First-principles data

| compound | symmetry | case | method | remark | result | measured |
|---|---|---|---|---|---|---|
| Bi | I4_1/amd | - | PBE | - | V/N 34.0 Å³ per atom | Bi (R-3m): volume = 35.39 Å³/atom (diffraction) |
| CsInNb2O7 | P4/mmm | - | PBE | - | calculated bandgap 0.00 eV | - |
| WMo6 | Fmmm | +1.5% biaxial strain in the (001) plane | PET-OMat-S (machine-learned potential) | - | V/N 16.1 Å³ per atom | - |
| LiHS | Ama2 | - | r2SCAN | - | V/N 15.7 Å³ per atom | volume = 15.90 Å³/atom (diffraction) |
| WSiC2 | Cm | - | SevenNet-0 (machine-learned potential) | - | bulk modulus B 254 GPa | - |
| TlLuTe2 | R-3m | - | PBE | - | bulk modulus B 32 GPa | - |
| YCd3 | Fm-3m | at 3 GPa | r2SCAN | - | lattice parameter a 7.040 angstrom; theoretical density 8.111 g/cm3; mean NN distance 3.049 angstrom | YCd3 (Fm-3m) at ambient pressure: a = 7.412 Å (diffraction) |
| Sr3HfTi2O9 | P4/mmm | ε_biax = -0.8% in the (110) plane | PBEsol | - | strain energy 2.010 meV atom⁻¹; avg. in-plane stress (+ = tension) -2.997 GPa | - |
| HfZrNb2O8 | Pm | - | PBE | - | enthalpy of formation -2.94 eV/atom | - |
| ScNiAs | F-43m | - | r2SCAN | - | directionally averaged hole effective mass (harmonic mean) 0.272 m_0 | - |
| Ta2ZnSi | Pmmm | - | PBE | - | V/N 15.9 Å³ per atom | - |
| zinc-blende GaAs | F-43m | +2% biaxial strain in the (110) plane, other dimensions held | TASK | - | CBM effective mass 0.06 m_0 | unstrained GaAs (F-43m): electron mass = 0.07 m_e (band edge) |
| SrTiNi2P2 | R3m | - | PET-OMat-S (machine-learned potential) | without LO-TO splitting | highest optical phonon frequency at Γ 332 cm-1 | - |
| Mg2SeS | P4/mmm | - | PBEsol | - | V/N 18.8 Å³ per atom | - |
| HgCdTe2 | R3m | - | PBEsol | - | V/N 34.3 Å³ per atom | - |
| Ge11C | P3m1 | ε_biax = +0.8% in the (0001) plane | PET-OMat-S (machine-learned potential) | - | strain energy 1.286 meV atom⁻¹; avg. in-plane stress (+ = tension) 1.147 GPa | - |